Volume, by material and method

C7H10NO5P (P-1). Calculations give 8.776 Å³/atom with PET-OMAD-S+D3(BJ) (machine-learned potential), 8.884 Å³/atom with r²SCAN+D3(BJ), 9.097 Å³/atom with HSE06+D3(BJ), 8.962 Å³/atom with r²SCAN+D3(BJ)-ATM, 8.78 Å³/atom with r²SCAN+rVV10 and 9.067 Å³/atom with rVV10. Experiment gives 9.23 Å³/atom (100 K, diffraction).

C4H18B12 (C2/c). Calculations give 8.4 Å³/atom with r²SCAN+rVV10. In the lab it is 9.13 Å³/atom (296 K, diffraction).

LaFe4P12 (Im-3). Calculations give 14.1 Å³/atom with GGA-PBE, 13.98 Å³/atom with r2SCAN meta-GGA, 14.06 Å³/atom with PET-OMat-S (machine-learned potential), 13.64 Å³/atom with GGA-PBEsol, 14.09 Å³/atom with MACE-MPA-0 (machine-learned potential), 13.7 Å³/atom with PET-OMAD-S (machine-learned potential), 13.87 Å³/atom with MS2 and 13.49 Å³/atom with DFT-LDA. Measurements give 14.13 Å³/atom (diffraction).

L12 TaCo3. Calculations give 11.48 Å³/atom with HSE12, 11.54 Å³/atom with GGA-PBEsol, 11.75 Å³/atom with r2SCAN meta-GGA, 12.01 Å³/atom with GGA-PBE, 11.28 Å³/atom with DFT-LDA, 11.76 Å³/atom with rev-vdW-DF2, 11.49 Å³/atom with SCAN and 11.53 Å³/atom with HSE06 hybrid DFT. Experiment gives 12.36 Å³/atom (diffraction).

BaSm2PdO5 (P4/mbm). Calculations give 14.87 Å³/atom with GGA-PBE and 14.55 Å³/atom with r2SCAN meta-GGA. Experiment gives 14.52 Å³/atom (diffraction).

C7H10B2O5 (P-1). Calculations give 9 Å³/atom with r²SCAN+rVV10. Experiment gives 9.50 Å³/atom (100 K, diffraction).

Pr2Si2O7 (P21/c). Calculations give 14.08 Å³/atom with r2SCAN meta-GGA and 14.14 Å³/atom with HSE06 hybrid DFT. Experiment gives 13.87 Å³/atom (diffraction).

Cs2Sb4O11 (C2/m). Calculations give 16.2 Å³/atom with HSE06 hybrid DFT and 16.23 Å³/atom with r2SCAN meta-GGA. Experiment gives 15.99 Å³/atom (diffraction).

C8H12N8O5 (P-1). Calculations give 8.52 Å³/atom with r²SCAN+rVV10. Measurements give 9.04 Å³/atom (298 K, diffraction), 8.94 Å³/atom (200 K, diffraction) and 9.00 Å³/atom (265 K, diffraction).

C6H16I4N2Pb (P21/c). Calculations give 14.74 Å³/atom with r²SCAN+rVV10. Experiment gives 15.28 Å³/atom (173 K, diffraction).

orthoferrite YbFeO3 (Pnma). Calculations give 11.01 Å³/atom with HSE06 hybrid DFT, 11.01 Å³/atom with PBE0, 10.23 Å³/atom with GGA-PBEsol, 10.75 Å³/atom with GGA-PBE, 11.55 Å³/atom with BLYP, 10.85 Å³/atom with r²SCAN+D3, 9.6 Å³/atom with DFT-LDA and 10.94 Å³/atom with r2SCAN meta-GGA. Measurements give 11.01 Å³/atom (diffraction).

EuZrS3 (Pnma). Calculations give 23.55 Å³/atom with PBE+U and 22.93 Å³/atom with r2SCAN meta-GGA. Measurements give 22.28 Å³/atom (296 K, diffraction).

vacancy-ordered double perovskite Cs2WCl6. Calculations give 29.53 Å³/atom with r²SCAN+U+rVV10, 33.8 Å³/atom with MACE-MPA-0 (machine-learned potential), 28.81 Å³/atom with GGA-PBEsol, 30.3 Å³/atom with r2SCAN meta-GGA, 32.63 Å³/atom with GGA-PBE, 35.48 Å³/atom with BLYP, 25.24 Å³/atom with DFT-LDA and 31.22 Å³/atom with revTPSS. In the lab it is 29.87 Å³/atom (293 K, diffraction).

C2H6N8O4 (P-1). Calculations give 9.76 Å³/atom with r²SCAN+rVV10. Experiment gives 10.32 Å³/atom (150 K, diffraction).

Rb4SnO4 (P-1). Calculations give 23.68 Å³/atom with GGA-PBE, 22.91 Å³/atom with HSE06 hybrid DFT, 22.09 Å³/atom with WC, 22.43 Å³/atom with r²SCANh, 23.89 Å³/atom with MACE-MPA-0 (machine-learned potential) and 22.58 Å³/atom with r2SCAN meta-GGA. Experiment gives 22.45 Å³/atom (293 K, diffraction).

RbSc(SeO3)2 (P63mc). Calculations give 16.78 Å³/atom with r2SCAN meta-GGA, 16.39 Å³/atom with optB86b-vdW, 16.73 Å³/atom with LAK, 17.26 Å³/atom with PBE0, 17.3 Å³/atom with HSE06 hybrid DFT, 17.85 Å³/atom with GGA-PBE, 17.32 Å³/atom with revTPSS and 15.31 Å³/atom with DFT-LDA. Experiment gives 16.57 Å³/atom (298 K, diffraction).